Calculated properties

Within rev-vdW-DF2, the (10$\bar{1}$0) face of TaVC$_{2}$ (R$\bar{3}$m) (4.4 Å film) is found to have a calculated band gap of 0.00 eV.
GaSc$_{4}$N$_{5}$ (R$\bar{3}$m) was studied in LDA (VWN), where its calculated band gap equals 0.28 eV.
Within HSE03, an atomically thin sheet of SnZrS$_{4}$ (P2/m) (2 layers) is found to have a calculated band gap of 0.83 eV.
In experiments on TaBaNO2 (cubic perovskite, Pm-3m), the optical gap is 1.86 eV (powder, 298 K, UV-vis diffuse reflectance). Within PBE, TaBaNO$_{2}$ (P4/mmm) is found to have a calculated band gap of 0.43 eV.
When FeAs2 (Pnnm) is measured, the band gap is 0.22 eV. loellingite FeAs$_{2}$ was studied in PBE, where its calculated band gap equals 0.31 eV.
Within HSE06@PBE, BiBr$_{3}$ (C2/m) is found to have a calculated band gap of 3.45 eV.
PbSnSeTe (R3m) was studied in HSEsol, where its calculated band gap equals 0.25 eV.
Measurements on Fe2MnO4 (Fd-3m) find an optical gap of 1.5 eV (nanostructure, 6 nm, diffuse reflectance). Within r²SCAN, Fe$_{2}$MnO$_{4}$ (Fd$\bar{3}$m) is found to have a calculated band gap of 0.00 eV.
A (001) thin film of Al$_{12}$Ta (about 8 Å thick, with In for the outermost Al) was studied in HSE06, where its calculated band gap equals 0.00 eV.
When Si0.5Ge0.5 (alloy, amorphous) is measured, the optical gap is 1.45 eV (film, hydrogenated a-Si,Ge:H, about 50 at.% Ge, glow discharge, Tauc plot). Within PBEsol, the (010) face of SiGe (Ama2) (11.1 Å film, hydrogen-capped) is found to have a calculated band gap of 0.99 eV.
As measured, bulk ZnF2 (P42/mnm) has a band gap of 7.0 eV. Within HSE06@PBE, the (001) face of rutile ZnF$_{2}$ (4.8 Å film) is found to have a calculated band gap of 6.15 eV.
Experimentally, bulk Mn (β, P4132) has a band gap of 0 eV (metallic, no gap). Within PBEsol, the (001) face of Mn (Fm$\bar{3}$m) (10.5 Å film) (remark: doubtful) is found to have a calculated band gap of 0.00 eV.
ZrNbN$_{2}$ (P$\bar{6}$m2) was studied in PBEsol, where its calculated band gap equals 0.00 eV.
The (100) face of VTiO$_{4}$ (I$\bar{4}$m2) (5.6 Å film) was studied in PBE, where its calculated band gap equals 0.00 eV.
The (010) face of AlGaInAs$_{3}$ (Imm2) (10.4 Å film) was studied in HSE06@PBE, where its calculated band gap equals 1.42 eV.
Within PBE, InAl3As4 (P-43m) is found to have a calculated band gap of 1.15 eV.
Within HSE06@PBE, the (11$\bar{2}$0) face of AlInO$_{3}$ (R3m) (4.9 Å film) is found to have a calculated band gap of 2.77 eV.
diaspore (HAlO$_{2}$) (Pnma) was studied in PBEsol, where its calculated band gap equals 5.45 eV.
Experimentally, AlLaO3 (R-3c) has a band gap of 5.6 eV (single crystal, optical measurement). AlLaO$_{3}$ (I4/mcm) was studied in WC, where its calculated band gap equals 3.48 eV.
Within PBE, NiCu$_{11}$Co$_{2}$Pt$_{2}$ (I4/mmm) is found to have a calculated band gap of 0.00 eV.
Cs$_{4}$Ag$_{2}$SbBi (Amm2) was studied in LDA, where its calculated band gap equals 0.76 eV.
In experiments on bulk In2O3 (corundum (α), R-3c), the optical gap is 3.7 eV. The (0001) face of rh-In$_{2}$O$_{3}$ (4.8 Å film) was studied in HSE06@PBE, where its calculated band gap equals 2.69 eV.
Li2ClF (P4/mmm) was studied in HSE06, where its calculated band gap equals 7.98 eV.
In the lab, AlGaO3 (alloy, R-3c) shows a band gap of 6.45 eV (film, XPS energy-loss onset). Within LDA, the (100) face of β-AlGaO$_{3}$ (5.9 Å film) is found to have a calculated band gap of 3.06 eV.